WC gives BaSrCl4 in P4/mmm a computed VBM–CBM gap of 5.1 eV.
PBE gives scheelite-type lead tungsten oxide in I4$_{1}$/a an a-axis lattice constant of 5.539 Å, a lattice parameter c of 12.27 Å, a calculated density of 8.031 g/cm3, a mean nearest-neighbour (NN) spacing of 1.942 Å and a shortest interatomic distance of 1.800 Å. As measured, it has a = 5.468, c = 12.064 Å (powder X-ray diffraction) and a density of 8.28 g/cm³ (tetragonal).
PBEsol gives a (100)-oriented MnP-type chromium(III) phosphide surface in Pnma (10.6 Å film) (remark: doubtful) a surface energy γ of 2.9 J m-2.
GFN1-xTB (tight binding) gives Sn$_{4}$GeCSi$_{10}$ in Pm an incompressibility of 69 GPa.
PBE predicts that ordered Sr$_{0.25}$Ca$_{0.75}$ in Pm$\bar{3}$m has a V/N of 45 Å3/atom.
r²SCAN predicts that the neutral Ga vacancy (V$_{Ga}$) (site 5 of 5) in ordered GaP$_{0.6}$As$_{0.2}$Sb$_{0.2}$ in Cm (30-atom cell) (remark: doubtful) has a net spin magnetic moment per cell of 0.248 μ_B and a largest atomic spin magnetic moment of 0.033 μ_B.
r²SCAN predicts that a (110)-oriented SC16 gallium monoarsenide surface (12.2 Å film) (remark: doubtful: it includes the strain energy of another functional's geometry) has a surface energy γ of 0.8 J m-2. In the lab, GaAs (F-43m) shows a surface energy of 0.73 J/m² (single crystal, (110) face, indentation bend fracture).
LDA predicts that ordered Sc$_{0.25}$Al$_{0.75}$N in Pm$\bar{3}$m has a highest Γ-point phonon frequency of the simulation cell of 722.1 cm^-1 and an energy relative to the composition-weighted average of ScN and AlN in their Fm$\bar{3}$m forms of 169.9 meV atom⁻¹.
PBE predicts that the (100) surface of LaNiBN in P4/nmm (3.8 Å film) has a mean nearest-neighbour (NN) spacing of 1.835 Å, a height difference between the highest and lowest nuclei in the film of 1.879 Å and a shortest interatomic distance of 1.427 Å.
HSE06@PBE gives the (100) face of barium hydride chloride (BaHCl) in P4/nmm (8.7 Å film) a computed lowest direct band-gap energy E$_{dir}$ of 4.703 eV.
r²SCAN predicts that RuNiAl$_{6}$ in P$\bar{6}$m2 has a mean density of states in a window of roughly ±0.2 eV centred on E$_{F}$ of 0.309 states/eV per atom.
LDA predicts that a neutral S interstitial (S$_{i}$) in titanium disulphide (TiS$_{2}$) in P$\bar{3}$m1 (27-atom cell, S-rich) (remark: doubtful: it includes the strain energy of another functional's geometry) has a formation energy E$_{f}$ of 1.9 eV.